RbPt2 in Cmmm
functional: r2SCAN
calculated band gap: 0.00 eV

CsKNaSb in R3m
functional: r2SCANh
calculated band gap: 1.61 eV

Rb2PdH4 in P42/mnm
functional: HSE06
calculated band gap: 4.33 eV

Rb3Cu2Sn2Cl13 in Pmm2
functional: HSE06
calculated band gap: 1.17 eV

CuMnVS4 in P-42c
functional: r2SCAN
calculated band gap: 0.70 eV

SrThTa2O8 in P2
functional: r2SCAN
calculated band gap: 4.53 eV

Pa2O4S in R-3m
functional: r2SCAN+rVV10
calculated band gap: 2.53 eV

TbBS3 in P63/m
functional: HSE06
remark: 4f levels left out
calculated band gap: 2.78 eV

TiIrP in Pnma, spin polarisation off
functional: r2SCAN
calculated band gap: 0.00 eV

Na2Ga2O3 in C2/m
functional: r2SCAN
calculated band gap: 2.91 eV

CrVBr4 in C2/c
functional: r2SCAN+U+rVV10
calculated band gap: 1.16 eV

LiMnTiBr6 in C2
functional: r2SCAN+U+rVV10
calculated band gap: 1.46 eV

BaCaP6 in Cm
functional: HSE06
calculated band gap: 0.32 eV

Ba2YHO3 in P4/nmm
functional: r2SCAN
calculated band gap: 3.74 eV

Cs2CdPdBr6 in Fm-3m
functional: r2SCAN+rVV10
calculated band gap: 0.00 eV

double perovskite Cs2NaBiF6
functional: HSE06
calculated band gap: 6.45 eV

Rb3Au6Hg in Cmmm
functional: r2SCAN
calculated band gap: 0.00 eV

Ca2BeN2 in I4/mmm
functional: HSE06
calculated band gap: 2.00 eV

HSi2O3Cl in R3
functional: r2SCAN+rVV10
calculated band gap: 6.88 eV

Rb3KAu2Sb2 in Pm
functional: HSE06
calculated band gap: 1.58 eV

CsPO3 (cesium metaphosphate) in Pnma
functional: HSE06
calculated band gap: 6.82 eV

Ac2GeI2 in R-3m
functional: r2SCAN+D4
calculated band gap: 0.69 eV

Cu3SbS4 in Pmn21
functional: HSEsol
calculated band gap: 0.79 eV
expt.: Cu3SbS4 (famatinite, I-42m): band gap 0.74 eV (298 K)

ScPt5Ge in P4/mmm
functional: r2SCAN
calculated band gap: 0.00 eV

CsRb2LaF6 in R3
functional: r2SCAN
calculated band gap: 6.78 eV

alpha-silver(II) fluoride in Pbca
functional: HSE06
calculated band gap: 2.58 eV
expt.: band gap 2.2 eV (alpha-AgF2, ceramic, spectroscopic ellipsometry)

LuCoPb in P-62m, spin polarisation off
functional: r2SCAN
calculated band gap: 0.00 eV

C3Cl6 in Cm
functional: HSE06
calculated band gap: 5.13 eV

ScCrS3 in P6322
functional: HSE06+D3
calculated band gap: 1.95 eV

La8Ni8I3 in P-6m2
functional: r2SCAN
calculated band gap: 0.00 eV

Ca3Mg2N3I in R3m
functional: PBE
calculated band gap: 1.30 eV

K2C2O4 (potassium oxalate) in Pbam
functional: HSE06
calculated band gap: 4.43 eV